{"compound": "cubic Sc-Os compound ScOs2", "space_group": "Fd-3m", "system": "compare: structure", "method": "RPBE", "GGA-RPBE atomic volume [A^3/atom]": 17.07, "RPBE formation energy [eV atom⁻¹]": -0.305}
{"compound": "rhombohedral Al17Mo4S32 (aluminum molybdenum sulfide)", "space_group": "R3m", "system": "compare: mixture", "method": "RPBE", "GGA-RPBE atomic volume [A^3/atom]": 19.11, "RPBE formation energy [eV atom⁻¹]": -0.924, "largest atomic magnetic moment calculated with the RPBE functional [Bohr magnetons]": 0.15}
{"compound": "NaVWO6", "space_group": "P3", "system": "compare: mixture", "method": "RPBE", "GGA-RPBE atomic volume [A^3/atom]": 13.97, "RPBE formation energy [eV atom⁻¹]": -2.089}
{"compound": "KRh4Zn2P2", "space_group": "P4/mmm", "system": "compare: mixture", "method": "RPBE", "GGA-RPBE atomic volume [A^3/atom]": 18.29, "RPBE formation energy [eV atom⁻¹]": -0.555}
{"compound": "tetragonal AgInTe2 (silver indium telluride)", "space_group": "I-42d", "system": "compare: elements", "method": "RPBE", "GGA-RPBE atomic volume [A^3/atom]": 36.70, "RPBE formation energy [eV atom⁻¹]": -0.326, "experiment": "volume = 33.02 Å³/atom (diffraction), formation enthalpy = -115 kJ/mol, or -0.298 eV per atom (at 298 K, by electromotive force measurements)"}
{"compound": "rhombohedral GdTa4C5 (gadolinium tantalum carbide)", "space_group": "R-3m", "system": "compare: mixture", "method": "RPBE", "GGA-RPBE atomic volume [A^3/atom]": 12.20, "RPBE formation energy [eV atom⁻¹]": -0.490, "largest atomic magnetic moment calculated with the RPBE functional [Bohr magnetons]": 6.82}
{"compound": "rhombohedral Ta2CN", "space_group": "R-3m", "system": "compare: mixture", "method": "RPBE", "GGA-RPBE atomic volume [A^3/atom]": 11.26, "RPBE formation energy [eV atom⁻¹]": -0.665}
{"compound": "tetragonal BaBe(OH)4", "space_group": "I4cm", "system": "compare: mixture", "method": "RPBE", "GGA-RPBE atomic volume [A^3/atom]": 10.88, "RPBE formation energy [eV atom⁻¹]": -1.600}
{"compound": "alpha-Pt2Si", "system": "compare: elements", "method": "RPBE", "GGA-RPBE atomic volume [A^3/atom]": 16.05, "RPBE formation energy [eV atom⁻¹]": -0.709, "experiment": "volume = 15.49 Å³/atom (diffraction), formation enthalpy = -213.4 kJ/mol"}
{"compound": "tetragonal TiTa8Te (titanium tantalum telluride)", "space_group": "P4/nmm", "system": "compare: mixture", "method": "RPBE", "GGA-RPBE atomic volume [A^3/atom]": 20.83, "RPBE formation energy [eV atom⁻¹]": -0.115}
{"compound": "Zr2Ni3Si", "space_group": "P63/mmc", "system": "compare: mixture", "method": "RPBE", "GGA-RPBE atomic volume [A^3/atom]": 14.60, "RPBE formation energy [eV atom⁻¹]": -0.623}
{"compound": "orthorhombic RbCu2Br3 (rubidium copper bromide)", "space_group": "Cmcm", "system": "compare: mixture", "method": "RPBE", "GGA-RPBE atomic volume [A^3/atom]": 33.89, "RPBE formation energy [eV atom⁻¹]": -0.779}
{"compound": "orthorhombic Sr(N3)2", "space_group": "Fddd", "system": "compare: mixture", "method": "RPBE", "GGA-RPBE atomic volume [A^3/atom]": 16.71, "RPBE formation energy [eV atom⁻¹]": -0.031, "experiment": "formation enthalpy = 1.7 kcal/mol, or 0.0105 eV/atom"}
{"compound": "trigonal ordered K0.5Li0.5ClO4", "space_group": "P-3", "system": "compare: mixture", "method": "RPBE", "GGA-RPBE atomic volume [A^3/atom]": 16.71, "RPBE formation energy [eV atom⁻¹]": -0.452}
{"compound": "orthorhombic Mo-Pt compound MoPt2", "space_group": "Immm", "system": "compare: mixture", "method": "RPBE", "GGA-RPBE atomic volume [A^3/atom]": 15.62, "RPBE formation energy [eV atom⁻¹]": -0.362, "experiment": "volume = 14.77 Å³/atom (diffraction)"}
{"compound": "NaAlSnO4", "space_group": "P-6", "system": "compare: mixture", "method": "RPBE", "GGA-RPBE atomic volume [A^3/atom]": 11.29, "RPBE formation energy [eV atom⁻¹]": -1.912}
{"compound": "monoclinic Bi4O5Se", "space_group": "P2/c", "system": "compare: mixture", "method": "RPBE", "GGA-RPBE atomic volume [A^3/atom]": 21.83, "RPBE formation energy [eV atom⁻¹]": -0.926}
{"compound": "NaCaC9", "space_group": "P-3m1", "system": "compare: mixture", "method": "RPBE", "GGA-RPBE atomic volume [A^3/atom]": 12.97, "RPBE formation energy [eV atom⁻¹]": 0.034}
{"compound": "LaBiSb4", "space_group": "P21/m", "system": "compare: mixture", "method": "RPBE", "GGA-RPBE atomic volume [A^3/atom]": 34.02, "RPBE formation energy [eV atom⁻¹]": -0.414}
{"compound": "YCu2Si2", "space_group": "I4/mmm", "system": "compare: elements", "method": "RPBE", "GGA-RPBE atomic volume [A^3/atom]": 16.24, "RPBE formation energy [eV atom⁻¹]": -0.577}
{"compound": "Zr4IrSi4", "space_group": "C2/m", "system": "compare: mixture", "method": "RPBE", "GGA-RPBE atomic volume [A^3/atom]": 17.55, "RPBE formation energy [eV atom⁻¹]": -0.976}
{"compound": "MnO2", "space_group": "Fd-3m", "system": "compare: structure", "method": "RPBE", "GGA-RPBE atomic volume [A^3/atom]": 11.54, "RPBE formation energy [eV atom⁻¹]": -1.515, "largest atomic magnetic moment calculated with the RPBE functional [Bohr magnetons]": 2.56, "experiment": "MnO2 (Braunstein): formation enthalpy = -520 kJ/mol, or -1.8 eV/atom (298 K); MnO2 (P42/mnm): volume = 9.25 Å³/atom (diffraction)"}
{"compound": "orthorhombic CaEr6Ir2Po2", "space_group": "Imm2", "system": "compare: mixture", "method": "RPBE", "remark": "4f levels left out", "GGA-RPBE atomic volume [A^3/atom]": 28.70, "RPBE formation energy [eV atom⁻¹]": -0.792}
{"compound": "orthorhombic Y2Rh3PtSi4 (yttrium rhodium platinum silicide)", "space_group": "Ibam", "system": "compare: mixture", "method": "RPBE", "GGA-RPBE atomic volume [A^3/atom]": 16.91, "RPBE formation energy [eV atom⁻¹]": -1.080}
{"compound": "rhombohedral Nb-Be compound NbBe3", "space_group": "R-3m", "system": "compare: elements", "method": "RPBE", "GGA-RPBE atomic volume [A^3/atom]": 10.74, "RPBE formation energy [eV atom⁻¹]": -0.235}
{"compound": "rhombohedral NaYS2 (sodium yttrium sulfide)", "space_group": "R-3m", "system": "compare: mixture", "method": "RPBE", "GGA-RPBE atomic volume [A^3/atom]": 23.90, "RPBE formation energy [eV atom⁻¹]": -1.820, "experiment": "volume = 22.49 Å³/atom (302 K, diffraction)"}
{"compound": "Sc2AlSi2", "space_group": "P4/mbm", "system": "compare: elements", "method": "RPBE", "GGA-RPBE atomic volume [A^3/atom]": 17.86, "RPBE formation energy [eV atom⁻¹]": -0.678}
{"compound": "Rb3K5Be8O12", "space_group": "Pm", "system": "compare: mixture", "method": "RPBE", "GGA-RPBE atomic volume [A^3/atom]": 16.48, "RPBE formation energy [eV atom⁻¹]": -1.970}
{"compound": "BaTiO3", "space_group": "Cmc21", "system": "compare: structure", "method": "RPBE", "GGA-RPBE atomic volume [A^3/atom]": 16.93, "RPBE formation energy [eV atom⁻¹]": -2.914, "experiment": "BaTiO3 (P4mm): formation enthalpy = -1659.8 kJ/mol, or -3.4405 eV/atom (298 K); BaTiO3 (R3m): volume = 12.84 Å³/atom (diffraction)"}
{"compound": "cubic Sr2LuSbO6", "space_group": "Fm-3m", "system": "compare: structure", "method": "RPBE", "GGA-RPBE atomic volume [A^3/atom]": 14.78, "RPBE formation energy [eV atom⁻¹]": -2.431}
{"compound": "monoclinic LuTaO4 (lutetium tantalum oxide)", "space_group": "P21", "system": "compare: structure", "method": "RPBE", "GGA-RPBE atomic volume [A^3/atom]": 11.90, "RPBE formation energy [eV atom⁻¹]": -2.949, "experiment": "LuTaO4 (P2/c): volume = 11.92 Å³/atom (diffraction)"}
{"compound": "demicheleite-(Cl) (BiSCl)", "space_group": "Pnma", "system": "compare: mixture", "method": "RPBE", "GGA-RPBE atomic volume [A^3/atom]": 38.04, "RPBE formation energy [eV atom⁻¹]": -0.641, "experiment": "volume = 25.79 Å³/atom (diffraction), formation enthalpy = -208 kJ/mol (give or take 0.023, at 298 K, from decomposition pressures)"}